SnNbO3 in P-1, no spin by r²SCAN+rVV10 -> E_f -2.3 eV/atom
Hf3S5 in P-1 by r²SCAN+rVV10 -> E_f -1.8 eV/atom
La2S5Y in P-1, NM calculation by r²SCAN+rVV10 -> E_f -2.3 eV/atom
Heusler AlFe2Ti by DFT (r2SCAN) -> E_f -0.3 eV/atom
GaSbSi2 in Pmn21 by r²SCAN+rVV10 -> E_f -0.1 eV/atom
LaLuTe3 in Pnma by r²SCAN+rVV10 -> E_f -1.7 eV/atom
GaInO5Sr2 in P21/c by DFT (r2SCAN) -> E_f -2.5 eV/atom
N8Sc3Ti4 in C2/m by DFT (r2SCAN) -> E_f -1.9 eV/atom
In2N4W in I-42d by DFT (r2SCAN) -> E_f -0.2 eV/atom
Co2CuPd2V3 in P4/mmm by DFT-PBEsol -> E_f -0.2 eV/atom
Ti2GeWN6 in P21/c by DFT (r2SCAN) -> E_f -0.9 eV/atom
GeMnS3 in P21 by r²SCAN+rVV10 -> E_f -0.7 eV/atom
BaMoO6Sn in Pna21 by DFT (r2SCAN) -> E_f -2.3 eV/atom
N3TaZr in Ibca by DFT (r2SCAN) -> E_f -1.5 eV/atom
O6TiV2 in Pmn21 by r²SCAN+U -> E_f -2.7 eV/atom
Cu2O2Zn in Pna21 by DFT (r2SCAN) -> E_f -0.9 eV/atom
Y2S3 in P-4m2 by r²SCAN+rVV10 -> E_f -2.4 eV/atom; vs expt.: Y2S3 (P21/m): formation enthalpy -1180 kJ/mol (298 K)
TiVN2 in R-3m by DFT (r2SCAN) -> E_f -1.6 eV/atom
B2Mn in P6/mmm by revTPSS -> E_f -0.4 eV/atom; vs expt.: formation enthalpy -94.2 kJ/mol (298 K)
Cu2Fe2S5W in P-1 by r²SCAN+rVV10 -> E_f -0.5 eV/atom
MgO2V in R-3m by r²SCANh -> E_f -2.8 eV/atom
MgTiNb2 in P4/nmm by DFT (r2SCAN) -> E_f 0.0 eV/atom
Hf2PdTi2 in I4/mmm, NM calculation by DFT (r2SCAN) -> E_f -0.3 eV/atom
ordered Cr2Se0.5S2.5 in P1 by r²SCAN+rVV10 -> E_f -1.0 eV/atom
Cu5Fe3 in P21/m by DFT (r2SCAN) -> E_f 0.0 eV/atom
Ba2O6SnTc in P4/mmm by r²SCANh -> E_f -2.5 eV/atom
Cd3CoFeCr7S16 in P63mc by DFT (r2SCAN) -> E_f -0.9 eV/atom
MgO6SbTa in Cmmm by r²SCAN+rVV10 -> E_f -2.6 eV/atom
As4Nb2Sr3 in P21/m by DFT (r2SCAN) -> E_f -1.0 eV/atom
Sc2GaB2 in Pmmm by DFT (r2SCAN) -> E_f -0.8 eV/atom
RhY in Cmcm by DFT (r2SCAN) -> E_f -0.8 eV/atom; vs expt.: RhY (Pm-3m): formation enthalpy -152 kJ/mol
Al12Be2Na2Ni7O36Sc in P1 by DFT (r2SCAN) -> E_f -2.4 eV/atom